Computed values

| Formula | Space group | System | experimental value | Functional | Remark | Result |
|---|---|---|---|---|---|---|
| α-tin(II) selenide | Pnma, orthorhombic | - | hole mass = 0.2 m_e (orthorhombic Pnma (layered, black-phosphorus-like), Shubnikov-de Haas oscillations) | LDA | - | median energy of the optical transitions 2.596 eV; hole mass (harmonic mean over directions) 0.218 m_e |
| Al5N2P2Sb | R3m, rhombohedral | in the Ga5N2P2Sb lattice | - | HSE06 | doubtful | density of states within about 0.2 eV of the Fermi level 0.047 states/eV per atom |
| YHfGe | P4/nmm | - | - | MACE-MPA-0 (machine-learned potential) | - | bulk modulus 81 GPa |
| B3N2As | R32, rhombohedral | - | - | GFN1-xTB (tight binding) | doubtful: it relaxed to a cell whose proportions differ from the given one's by over 8% | lowest optical phonon at the zone centre (negative if imaginary) 31.43 cm⁻¹ |
| Sr2MnMoO6 | I4/m, tetragonal | - | Sr2MnMoO6 (P21/c): ordered moment = 4.17 μB (for Mn, 1.8 K, neutron powder diffraction) | MS0 | doubtful | density of states within about 0.2 eV of the Fermi level 0.231 states/eV per atom; spin polarisation near the Fermi level -99.48 %; largest spin moment on one atom 2.002 μB |
| Lu2Br5 | P21/m, monoclinic | [010] axis strained uniaxially by -3% | - | HSE06+D3(BJ) | - | volume 26.6 Å³ per atom |
| CrFePt6 | P4/mmm | - | - | LDA (VWN) | - | density of states within about 0.2 eV of the Fermi level 1.345 states/eV per atom; spin polarisation near the Fermi level 22.50 %; largest spin moment on one atom 3.198 μB |
| Cu2HgSnSe4 | I-4, tetragonal | - | - | vdW-DF2 | doubtful: it includes the strain energy of another functional's geometry | formation energy -0.14 eV per atom |